DFT results

[DFT (r2SCAN)] Cd6Zn3HgSe2Te8 in C2: hole eff. mass (directional harmonic avg.) = 0.195 m0, ΔH_mix relative to Cd3Hg2SeTe4 (I-4m2) and Cd3Zn2SeTe4 (I-4m2) = 0.332 meV atom⁻¹
[hybrid DFT (HSE06)] (10-10)-oriented Sc2InGaO6 surface in P-3m1, 11.7 Å thick: ionization potential (IP) = 6.3 eV
[PET-OMat-S (machine-learned potential)] Sn3PbSSe2Te in Pmmm: frequency of the highest optical mode at Γ in the computed cell = 145.0 cm^-1
[DFT-PBEsol] Y4As2S3 in P-6m2, Cd substituting for Y (6-fold site), 1 in 12: substitution energy E_sub = 4.4 eV
[DFT (r2SCAN)] CoAl in P63/mmc: electronic DOS in a window of about ±0.4 eV centered on the Fermi energy = 0.644 states/eV per atom, spin polarisation in the vicinity of the Fermi level = -51.91 %, maximum site-projected spin moment = 0.935 Bohr magnetons
[DFT-PBEsol] chalcopyrite CuInSe2: volume per atom = 24 A^3/atom [measured: volume = 24.30 Å³/atom (293 K, diffraction)]
[HSE06@PBE] Mg2Br3Cl, 2D form: calculated band gap E_g = 4.8 eV
[DFT-PBE] zinc-blende InAs in F-43m, Si-on-In substitution (Si_In), doped with 12.5% silicon: length of lattice vector a = 6.144 Å, average bond length at the dopant site (4 nearest neighbors) = 2.505 Å, change in average atomic volume = -2.050 %
[DFT-PBEsol] beta-Si3N4, B-on-Si substitution (B_Si), doped with 8.33% boron: length of lattice vector a = 7.571 Å, cell parameter along the c axis = 2.884 Å, average bond length at the dopant site (4 nearest neighbors) = 1.606 Å, change in average atomic volume = -2.494 %
[MACE-MPA-0+D3(BJ) (machine-learned potential)] SnSiGe2O8 in P-1: formation enthalpy = -2.0 eV atom⁻¹
[WC] (100)-oriented InGaS2 surface in Pmn21, 3.8 Å thick: calculated band gap E_g = 1.2 eV
[DFT-PBE] ScInN2 in R-3m, (11-20) surface, 6.5 Å film: specific surface energy = 1.8 J/m^2
[DFT (r2SCAN)] AuZnGa, (10-10)-cut slab, film thickness ~12 Å, plane indexed on the ordered lattice, Cu replacing the outermost Au atoms: E_vac − E_F = 4.6 eV
[HSE06@PBE] SnPtSe4 in P21/m, 2D form, layer count 2: ionization potential (IP) = 5.9 eV
[DFT-PBEsol] Heusler TiAlRu2 in Fm-3m, Mn-on-Ru substitution (Mn_Ru), 1 out of 16 (remark: doubtful): spin polarisation in the vicinity of the Fermi level = -5.08 %
[DFT-PBE] (110)-oriented NiS surface in Fm-3m, 9.9 Å thick: specific surface energy = 0.7 J/m^2
[DFT (r2SCAN)] MgZnTe2 in R3m, Ag substituting for Zn (site 1 of 2), 1 in 8: substitution energy E_sub = 1.5 eV
[DFT (LDA)] YNbO4 in P21 (remark: doubtful: it includes the strain energy of another functional's geometry): formation enthalpy = -3.6 eV atom⁻¹
[DFT-PBEsol] In2CS in P3m1: volume per atom = 20 A^3/atom
[PBE+D3(BJ)] CaBe2Ge2 in P4/nmm (remark: doubtful: it includes the strain energy of another functional's geometry): formation enthalpy = -0.3 eV atom⁻¹
[TPSS] ZrSnS4 in Imma (remark: doubtful: it includes the strain energy of another functional's geometry): formation enthalpy = -0.9 eV atom⁻¹
[PBE+D3(BJ)] (100)-oriented In2SeS surface in Pmn21, 8.2 Å thick: conduction band minimum below the vacuum level = 4.4 eV
[DFT-PBEsol] kyanite (Al2SiO5) in P-1, V substituting for Si (site 2 of 2), 1 in 4: substitution energy E_sub = 2.4 eV
[r2SCAN+rVV10] litharge (PbO), 2D form, layer count 3: ionization potential (IP) = 4.4 eV
[MACE-MPA-0 (machine-learned potential)] Mg2CdCu3O6 in Cm: modulus of rigidity (Hill average) = 23.41 GPa, Young's modulus (Voigt–Reuss–Hill average) = 65.43 GPa, frequency of the highest optical mode at Γ in the computed cell = 509.1 cm^-1, Poisson's ratio (Voigt–Reuss–Hill average) = 0.397, longitudinal acoustic velocity (polycrystalline average) = 5.298 km/s, transverse acoustic velocity v_T in polycrystalline form = 2.186 km/s
[MACE-MPA-0 (machine-learned potential)] Cu5SbAsO10 in P1: bulk modulus = 51 GPa
[DFT (LDA)] Bi2OS2 in P4/nmm, 2D form, layer number N = 1: calculated band gap E_g = 0.9 eV [measured: bulk Bi2OS2 (tetragonal layered, CeOBiS2 type, P4/nmm): band gap = 0.99 eV (powder, diffuse reflectance)]
[DFT-PBEsol] antifluorite Be2B in Fm-3m, Si-on-Be substitution (Si_Be), 1 out of 32 (remark: doubtful: it includes the strain energy of another functional's geometry): substitution energy E_sub = -1.1 eV
[SevenNet-l3i5 (machine-learned potential)] RuNiSi2 in P21: modulus of rigidity (Hill average) = 62.30 GPa, Young's modulus (Voigt–Reuss–Hill average) = 170.4 GPa, Poisson's ratio (Voigt–Reuss–Hill average) = 0.367, longitudinal acoustic velocity (polycrystalline average) = 6.402 km/s, transverse acoustic velocity v_T in polycrystalline form = 2.930 km/s, Debye temperature Θ_D from the average sound velocity = 425.3 K
[DFT (r2SCAN)] Pt2GeSi in P21/m: total DOS at the Fermi energy = 0.227 states/eV per atom
[DFT-PBE] CrTaO4 in Cmmm (remark: doubtful: it includes the strain energy of another functional's geometry): formation enthalpy = -2.6 eV atom⁻¹
[DFT-PBE] Na6SbPS8 in P-4: formation enthalpy = -0.8 eV atom⁻¹